Formula, Symmetry, System, expt., Theory, Remark, Result
H2P2ZrO6, No. 164, -, volume 12.89 Å³/atom (diffraction), HSE06+D3, -, atomic volume 12.9 Å³/atom
CdAs2, I4122, -3% biaxial strain in the (110) plane, -, DFT (PBEsol), without LO-TO splitting, top zone-centre optical mode 261 cm⁻¹
Mg3ZrTi2Pd6, No. 71, -, -, DFT (PBEsol), -, formation energy -0.63 eV atom⁻¹
MgTi2Mo, P4/mmm, -, -, DFT (PBEsol), -, in-plane ρλ product 11.84 10⁻¹⁶ Ω m²; out-of-plane (c-axis) ρλ product 15.44 10⁻¹⁶ Ω m²; Poisson's ratio (Hill) 0.337; polycrystalline longitudinal elastic wave velocity v_l 5.253 km/s; transverse sound velocity v_t of the polycrystalline aggregate 2.606 km/s; Debye temperature (elastic) 336.8 K
Ba2AlTaO6, No. 225, at 5 GPa, -, PET-OMat-S (machine-learned potential), -, atomic volume 12.7 Å³/atom
wurtzite AlSb, No. 186, -, AlSb (F-43m): smallest direct gap 2.3 eV, hybrid DFT (HSE06), -, "calculated direct gap E_g,dir 1.612 eV"
Ag2SiS3, Cc, -1% uniaxial strain along [010], -, DFT (r2SCAN), -, maximum first-shell Ag–neighbour separation r_max 2.634 Å; avg. transverse strain ε_T 0.425 %
Sr2CoO3, No. 71, -, -, DFT (r2SCAN), -, calculated density 5.445 g/cc; ⟨d_NN⟩ 2.113 Å; lattice constant a 3.561 Å; unit-cell edge length b 3.875 Å; c lattice constant 12.47 Å; average Sr-site bond length (7 nearest neighbors) 2.591 Å
LiSbS, P21/m, -, -, DFT (PBEsol), -, lowest optical phonon frequency at Γ (imaginary shown as negative) 39.52 cm⁻¹
CaCdZn3Se5, No. 44, -, -, MACE-MPA-0 (machine-learned potential), -, formation energy -0.88 eV atom⁻¹
Hf2NbC3, No. 12, -, -, HISS, -, atomic volume 11.9 Å³/atom
V2Se2BrCl, No. 6, -, -, HSE06+D3(BJ), -, atomic volume 21.0 Å³/atom
MnP-type PtGe, -, -1.5% biaxial strain in the (001) plane, unstrained PtGe (Pnma): volume 16.08 Å³/atom (diffraction), r2SCAN+D3(BJ)-ATM, -, atomic volume 16.0 Å³/atom
CoAsTe, No. 31, -, -, DFT (r2SCAN), without LO-TO splitting, top zone-centre optical mode 281 cm⁻¹
In3SbTe2, No. 71, on the lattice of Sc3SbTe2, -, DFT (r2SCAN), -, ⟨d_NN⟩ 2.913 Å; average In-site bond length (6 nearest neighbors) 2.946 Å
InGa2AlSb4, No. 121, -, -, DFT (r2SCAN), without LO-TO splitting, top zone-centre optical mode 320 cm⁻¹